Compound; Symmetry; Theory; Volume [Å³ per atom]; lab value
hexagonal close-packed Ru; -; GFN1-xTB (tight binding); 14.1; volume 13.55 Å³/atom (diffraction)
delafossite CuGaO₂; R3̄m; LDA; 10.7; volume 11.32 Å³/atom (diffraction)